First-principles data

Formula; Symmetry; Case; Theory; Remark; Theoretical minimum direct energy gap [eV]; experiment
GaAl3O6; R-3; +2% uniaxial strain along [11-20]; PBE0@PBE; -; 6.942; GaAl3O6 (alloy, R-3c): band gap = 7.88 eV (film, XPS energy-loss onset)
Na2AuScF6; Fm-3m; -; WC; -; 1.260; -
K2TeBr6; Fm-3m; at 2 GPa; HSE06; -; 2.771; -
lutetium niobate; P-4m2, no. 115; at p = 8 GPa; PBE; -; 1.991; -
Zr2SiN4; Pm, no. 6; -; PBEsol; -; 1.810; -
SnRbCsI6; F-43m, no. 216; +2.25% [111] uniaxial strain; HSE06; -; 0.737; -
Na2SrSiS4; I-42m; -; HSE06@PBE; -; 4.207; Na2SrSiS4 (R3c): band gap = 3.87 eV (powder, 295 K, diffuse reflectance)
beryllium selenide; P6_3/mmc, no. 194; -; PBEsol; -; 2.389; BeSe (zincblende, F-43m): smallest direct gap = 5.5 eV (direct gap at zone centre)
ZnSnMg6Se8; C2/m, no. 12; -; LDA; doubtful: the gap is so narrow that the bands may be crossed or inverted; 1.391; -
SiGeN2O; P2_1, no. 4; -; PBE; -; 3.851; -
Ge2ZrTiO6; R3m; +1.2% uniaxial strain along [0001]; HSE06; -; 3.774; -
GeBi2SeTe3; -; freestanding sheet; HSE06; -; 1.270; -